Calculated properties

Tin on the indium site in InP [I-4m2] (under +2% of biaxial strain in the (001) plane, 1 in 16) was studied in PBE (remark: doubtful: it includes the strain energy of another functional's geometry), where its ΔE_sub equals 0.82 eV.
HfMoZrTiO8 [P2] was studied in LDA (remark: doubtful: it includes the strain energy of another functional's geometry), where its mixing energy relative to Hf2ZrTiO8 and Mo2ZrTiO8 in the C222 structure equals 29.71 meV per atom.
Within r2SCAN, V3As2Se3 [P-62m] (remark: not the ground state) is found to have a density of states N(E) averaged over approximately EF ± 0.4 eV of 0.485 states/eV per atom, a spin polarisation of the electronic states near the Fermi level of 62.30 % and a largest single-site spin moment (m_max) of 1.333 μB.
Within PBE+D3(BJ), a sheet of Sn3GeS8 [P2/m] (1 layer) is found to have a VBM depth below vacuum of 6.61 eV.
Within r2SCAN, a (100)-oriented surface of FeNiB2 [Pmn21] (4.6 Å film) (remark: doubtful) is found to have a surface energy per unit area of 3.17 J/m².
Within LAK, wolframite-type MnWO4 is found to have a largest single-site spin moment (m_max) of 4.438 μB. As measured, MnWO4 (P2/c) has an ordered moment of 4.42 μB (for Mn).
The (010) surface of Pb2SnSe2Te [Imm2] (9.3 Å film) was studied in HSE06@PBE, where its calculated minimum vertical band gap equals 0.846 eV.
A (11-20)-oriented surface of In3NP2 [P3m1] (5.9 Å film) was studied in r2SCAN, where its CBM depth below vacuum equals 4.43 eV.
Within rev-vdW-DF2, an ultrathin sheet of CdGeSe2 [R3m] (1 layer) (remark: doubtful) is found to have a VBM depth below vacuum of 5.98 eV.
Within PBE, Li8Ag4Bi3Sb [P-43m] (remark: doubtful: it includes the strain energy of another functional's geometry) is found to have a mixing energy relative to Li2AgBi and Li2AgSb in the F-43m structure of 1.383 meV per atom.
SnGe [F-43m] was studied in SCAN, where its density of states N(E) averaged over approximately EF ± 0.4 eV equals 0.059 states/eV per atom.
Within PBEsol, a (100)-oriented surface of ordered In0.8Al0.2As [I-4m2] (6.4 Å film) is found to have a mean NN distance of 2.582 angstrom, a slab thickness d between the centres of the outermost atoms of 4.825 angstrom and a closest atom–atom distance of 2.455 angstrom.
S [Pm-3m] was studied in PBE, where its density of states N(E) averaged over approximately EF ± 0.2 eV equals 0.471 states/eV per atom and its Fermi velocity averaged over the Fermi surface equals 14.55 10⁵ m/s.
A sheet of graphite (C) [P63/mmc] (3 layers) was studied in LDA (remark: doubtful), where its work function equals 4.52 eV. Experimentally, C (graphene, P63/mmc) has a work function of 4.6 eV (monolayer).
Manganese on the iron site (next to 8 Fe) in Fe9Co7 [Pm-3m] (11.1% Mn) was studied in PBEsol, where its density of states N(E) averaged over approximately EF ± 0.4 eV equals 0.803 states/eV per atom, its spin polarisation of the electronic states near the Fermi level equals -22.66 %, its total spin magnetic moment of the cell equals 35.7 μB and its largest single-site spin moment (m_max) equals 2.700 μB.
A (11-20)-oriented surface of GaAlNAs [P3m1] (7.2 Å film) was studied in rSCAN (remark: doubtful: it includes the strain energy of another functional's geometry), where its surface energy per unit area equals 0.20 J/m².
Within PBE, Fe8CN [Fm-3m] is found to have a density ρ of 7.220 g/cm^3, a mean NN distance of 2.050 angstrom, an a of 7.577 angstrom, an average distance from N to its 6 nearest neighbors of 1.892 angstrom and an average distance from C to its 6 nearest neighbors of 1.897 angstrom.
A (100)-oriented surface of Sc2S2Se [I-4m2] (7.6 Å film) was studied in LDA, where its calculated minimum vertical band gap equals 0.454 eV.
Within PBEsol, the (100) surface of Pb4SSe2Te [C2/m] (7.1 Å film) is found to have a calculated minimum vertical band gap of 0.352 eV.
Within PBEsol, the (10-10) surface of K2RhF6 [P-3m1] (4.9 Å film) is found to have a surface energy per unit area of 0.21 J/m².
A (111)-oriented slab of Ta (about 10 Å thick, with Fe for the outermost Ta) was studied in PBEsol, where its work function equals 4.30 eV.
Within r2SCAN, bismuth on the molybdenum site in TiMoN [I41md] (25% Bi) is found to have a density of states N(E) averaged over approximately EF ± 0.4 eV of 0.604 states/eV per atom.
An ultrathin sheet of ordered HfS1.5Se0.5 [Cm] (2 layers) was studied in LDA, where its CBM effective mass equals 0.38 m_e.
Within r2SCAN, Cs2SnF6 [P-3m1] is found to have an average electronic part of the relative permittivity of 2.124, a polarization-averaged long-wavelength refractive index of 1.458 and a double refraction (ne − no) of -0.017.
Within SevenNet-l3i5 (machine-learned potential), InBi [P4/nmm] is found to have a cell volume per atom of 31.4 Å^3/atom. As measured, it has a volume of 29.88 Å³/atom (diffraction).
Within r2SCAN, a (001) film of Sn (about 9 Å thick, with Bi for the outermost Sn) (remark: doubtful) is found to have a work function of 3.82 eV.
A (110)-oriented surface of BeFeCoSi [F-43m] (5.6 Å film) was studied in PBEsol (remark: doubtful), where its density of states N(E) averaged over approximately EF ± 0.2 eV equals 1.029 states/eV per atom.
A (11-20)-oriented surface of 4H-ZnS (9.5 Å film) was studied in PBEsol, where its CBM depth below vacuum equals 3.57 eV. In experiments on ZnS (zincblende, F-43m), the electron affinity is 3.9 eV.
AgInSe2 [P4/nmm] was studied in PET-OMat-S (machine-learned potential) (remark: without LO-TO splitting), where its ω_max(Γ) equals 185 1/cm. Experimentally, AgInSe2 (I-42d) has a highest zone-centre phonon of 219 cm⁻¹ (single crystal, polarised far-infrared reflectivity at room temperature).
Within r2SCAN, a (11-20)-oriented surface of CuPt-ordered Ga0.5Al0.5As (18.0 Å film) (remark: doubtful: it includes the strain energy of another functional's geometry) is found to have a surface energy per unit area of 0.81 J/m².
Within r2SCAN, a (110)-oriented surface of FePt2Hg [P4/mmm] (6.1 Å film) (remark: doubtful: it includes the strain energy of another functional's geometry) is found to have a surface energy per unit area of 1.51 J/m².
Within PBE, ordered GaSb0.25As0.75 [P-43m] is found to have an E_f of -0.28 eV per atom.